Calculated properties

B3LYP gives CdO6TiW (#149) a second-order elastic constant C33 of 132.6 GPa, a second-order elastic constant C44 of 30.99 GPa, a Poisson's ratio νH in the Hill approximation of 0.326, a longitudinal acoustic velocity (polycrystalline average) of 5.409 km/s, a transverse sound velocity vt of the polycrystalline aggregate of 2.751 km/s and a θD^el of 395.7 K.
r2SCAN gives AgAl3CuIr (#10) a cell volume per atom of 17 A^3/atom.
PBEsol predicts that ordered AgGa0.5Al0.5Se2 (#82) has a cell volume per atom of 24 A^3/atom.
r2SCAN predicts that LiO (P42/mnm) (-1.6% uniaxial strain along [100]) (remark: without LO-TO splitting) has an ω_max(Γ) of 875 cm⁻¹. Measurements on unstrained LiO (P63/mmc) find a highest zone-centre phonon of 790 cm⁻¹ (powder, Raman).
HSE06 gives TiFeB2 (Amm2) a density of states N(E) averaged over approximately EF ± 0.2 eV of 0.219 states/eV per atom, a near-EF spin polarization of -30.10 % and a max. atomic spin moment ms of 2.752 μ_B.
LDA gives NbNi (#51) a density of states N(E) averaged over approximately EF ± 0.2 eV of 1.034 states/eV per atom and an average Fermi velocity of 3.207 10⁵ m/s.
HSE12s predicts that BaAuZnIn (R3m) has a theoretical electronic band gap of 0.0 eV.
r2SCAN gives Hg2Mg2Te7Zn3 (#160) a heat of formation of -0.6 eV atom⁻¹.
HSE06 predicts that ordered Sn0.0625Ge0.75Si0.1875 (#156) (-1.5% isotropic strain within the (0001) plane) has a theoretical electronic band gap of 0.2 eV.
HSE06 gives CuHfInNi (#216) a heat of formation of -0.4 eV atom⁻¹.
optB86b-vdW predicts that InS3Sc (#11) has a theoretical smallest valence-to-conduction band gap at the same k-point of 1.804 eV.
DD-RSH-CAM gives Ga2Al2P3Sb (C2) a theoretical electronic band gap of 1.8 eV.
PET-OMAD-S (machine-learned potential) predicts that AsCdPSn (#24) has an incompressibility of 58 GPa.
r2SCAN gives Sr2ZnGa3Al4 (P-4m2) (on the lattice of La2ZnGa3Al4) a density of states N(E) averaged over approximately EF ± 0.2 eV of 0.226 states/eV per atom.
PBEsol gives CuIn5Zr (#123) (remark: without LO-TO splitting) an ω_max(Γ) of 183 cm⁻¹.
HSE06 gives CaO2S (#41) a cell volume per atom of 14 A^3/atom.
MS-PBEl gives Mn2CoSn (F-43m) (+2% biaxial strain in the (111) plane, other dimensions held) (remark: doubtful: the run may have ended in a false, metastable or unconverged electronic or spin state) a magnetic moment of 2.2 μB per atom. When unstrained Mn2CoSn (F-43m) is measured, the saturation moment per atom is 0.745 μB (polycrystal, 5 K, SQUID).
PBEsol gives ordered HgSi0.25Ge0.75Te (#156) (-1.5% isotropic strain within the (0001) plane) a density of states N(E) averaged over approximately EF ± 0.4 eV of 0.324 states/eV per atom and a mean in-plane normal stress in the tension-positive convention of -0.801 GPa.
PET-MAD-S 1.6 (machine-learned potential) gives NbZrSnSe6 (R3) (remark: doubtful: it includes the strain energy of another functional's geometry) a heat of formation of -0.9 eV atom⁻¹.
r2SCAN gives Br2CdCl2K2 (#12) (-0.75% isotropic strain within the (001) plane) (remark: without LO-TO splitting) an ω_max(Γ) of 232 cm⁻¹.
HSE06 gives Cd5MgS4Se2 (#8) a highest Gamma-point phonon wavenumber of the calculated cell of 319.1 cm⁻¹.
r2SCAN predicts that Pb5S6Sn (#164) has a heat of formation of -0.6 eV atom⁻¹.
vdW-DF3-opt2 predicts that Ca4NBiTe (Cmcm) has a theoretical electronic band gap of 0.6 eV.
rVV10 gives CuMgO4Zn2 (#25) a VRH shear modulus G of 23.33 GPa, a polycrystalline Young's modulus (Hill) of 62.08 GPa, a max. atomic spin moment ms of 0.605 μ_B, a Poisson's ratio νH in the Hill approximation of 0.330, a longitudinal acoustic velocity (polycrystalline average) of 4.543 km/s and a transverse sound velocity vt of the polycrystalline aggregate of 2.286 km/s.